Task: estimate the PET-OMat-S (machine-learned potential) result for ZrTiZnN [P2/m].
Answer: average volume per atom 14.9 Å³/atom

Experiment gives unstrained CdSe (hexagonal, P63mc) a band gap of 1.74 eV.
Task: estimate the DFT-PBEsol result for wurtzite CdSe [P63mc] (-2.25% uniaxial strain along [11-20], other dimensions held).
Answer: computed Eg 0.52 eV

Task: estimate the DFT-PBEsol result for zinc-blende CoN (-4.5% [110] uniaxial strain, lateral dimensions fixed) (remark: without LO-TO splitting).
Answer: maximum zone-center phonon frequency (no LO-TO splitting) 696 cm-1

Task: estimate the DFT (r2SCAN) result for Sr4Br7Cl [Pm].
Answer: E_f -2.58 eV per atom

Task: estimate the PET-OMat-S (machine-learned potential) result for Cu3Au-type HfIr3 (+0.75% [001]/[110] shear strain) (remark: without LO-TO splitting).
Answer: maximum zone-center phonon frequency (no LO-TO splitting) 171 cm-1

Q: What does vdW-DF2 give for Sr2GaNbO6 [Fm-3m]?
A: The E_f is -3.03 eV per atom.

Q: What does PET-OMat-S (machine-learned potential) give for Ti3Co2Cu [P4/mmm] (ε_biax = +1.5% in the (001) plane) (remark: without LO-TO splitting)?
A: The maximum zone-center phonon frequency (no LO-TO splitting) is 273 cm-1.

Task: estimate the hybrid DFT (HSE06) result for Sn2HfGeN4 [Cm].
Answer: E_f -0.29 eV per atom

Task: estimate the BEEF-vdW result for NbMoSe2Te2 [P3m1] (remark: doubtful).
Answer: average volume per atom 25.2 Å³/atom

Q: What does DFT (LDA) give for PdAlO2 [R-3m]?
A: The N(E) within ~0.2 eV of EF is 0.121 states/eV per atom.

Q: What does DD-RSH-CAM give for KNaTl2O2 [Cm]?
A: The computed Eg is 2.21 eV.

Q: What does Stillinger-Weber (force field) give for CdHgZnSe3 [Cc]?
A: The transverse elastic wave velocity in the polycrystal is 1.969 km/s and the Debye temperature from elastic constants is 220.9 K.

Q: What does SCAN give for chalcopyrite MgSiN2?
A: The average volume per atom is 10.5 Å³/atom.

Task: estimate the DFT-PBEsol result for TiWNbC3 [P3m1].
Answer: C33 549.5 GPa, C44 246.7 GPa, isotropic Poisson ratio (VRH) 0.229, longitudinal acoustic velocity (polycrystalline average) 7.953 km/s, transverse elastic wave velocity in the polycrystal 4.715 km/s and Debye temperature from elastic constants 713.1 K

Task: estimate the DFT-PBEsol result for Zr2InAlC [P4/mmm] (remark: without LO-TO splitting).
Answer: maximum zone-center phonon frequency (no LO-TO splitting) 705 cm-1

In the lab, SiC (P63mc) shows an electronic permittivity of 6.84 (2H, along c) and a refractive index of 2.6686 (2H, at 500 nm). In the lab, SiC (phase not stated) shows a size of the birefringence of 0.043 (visible).
Q: What does r²SCAN+D4 give for 2H-SiC [P63mc]?
A: The lowest zone-center optical phonon frequency (negative if imaginary) is 270.6 cm-1, the ⟨ε∞⟩ is 6.569, the directionally averaged long-wavelength refractive index is 2.563 and the birefringence (ne − no) is 0.066.

Q: What does PET-OMAD-S (machine-learned potential) give for B3AlAsSb3 [R3m]?
A: The Hill-averaged shear modulus GH is 46.60 GPa, the aggregate Young's modulus Y (VRH) is 118.2 GPa, the C11 is 136.7 GPa, the C12 is 50.80 GPa, the C13 is 51.37 GPa and the C33 is 194.9 GPa.

Q: What does hybrid DFT (HSE06) give for BaPtSn2 [R-3m] (remark: without LO-TO splitting)?
A: The maximum zone-center phonon frequency (no LO-TO splitting) is 150 cm-1.

Task: estimate the rSCAN result for MgCdPb4S2Se4 [Cm].
Answer: orientationally averaged effective hole mass (harmonic average) 0.329 m₀

Q: What does mBEEF give for La2TeH4 [R-3m]?
A: The orientationally averaged effective hole mass (harmonic average) is 0.810 m₀.

Q: What does ωB97X give for Ba2LaTaO6 [C2/m] (at 5 GPa)?
A: The computed minimum direct band gap is 10.41 eV.

Q: What does SCAN+rVV10 give for CaGeS2 [Pm]?
A: The electron band mass is 0.26 m₀.

Q: What does MACE-MPA-0+D3(BJ) (machine-learned potential) give for TlGaSSe [R3m]?
A: The lowest zone-center optical phonon frequency (negative if imaginary) is 20.13 cm-1.

Task: estimate the DFT-PBEsol result for RbScGeCl6 [P312] (under biaxial strain of -2.25% in the (10-10) plane, other dimensions fixed).
Answer: mean biaxial stress (tension positive) -0.861 GPa

Q: What does DFT (LDA) give for AuIn3As2Te2 [P-4m2] (+2.25% shear strain between [110] and [001])?
A: The strain energy is 1.276 meV/atom and the tangential stress is 0.603 GPa.

Q: What does DFT-PBEsol give for Ga7N5As2 [R3m]?
A: The average volume per atom is 14.3 Å³/atom.

As measured, MnTe (P63/mmc) has a formation enthalpy of -109 kJ/mol (at 298 K, from electromotive forces at 300–450 K).
Q: What does hybrid DFT (HSE06) give for MnTe [P63/mmc] (remark: not the ground state; doubtful: it includes the strain energy of another functional's geometry)?
A: The E_f is -0.35 eV per atom.

When unstrained FeNi3 (Pm-3m) is measured, the saturation moment per atom is 1.183 μB (magnetic induction).
Q: What does DFT (LDA) give for FeNi3 [I4/mmm] (lattice fixed to that of FePd3)?
A: The magnetization M is 1.21 μB/atom.

Task: estimate the DFT-PBEsol result for Al2SnS [I-42d].
Answer: computed minimum direct band gap 1.192 eV

Task: estimate the r²SCAN+rVV10 result for tetradymite Bi2Te2S (+3.6% [11-20]/[0001] shear strain).
Answer: average nearest-neighbour interatomic distance 3.005 Å, min. Te–1NN distance 3.025 Å and first-shell Te bond distance (max.) 3.035 Å

Q: What does PET-OMAD-S (machine-learned potential) give for Ti3VC2N2 [P4mm]?
A: The bulk modulus is 267 GPa.

Task: estimate the PET-OMat-S (machine-learned potential) result for L12 Pt3Sn (ε_biax = -1% in the (001) plane) (remark: without LO-TO splitting).
Answer: maximum zone-center phonon frequency (no LO-TO splitting) 172 cm-1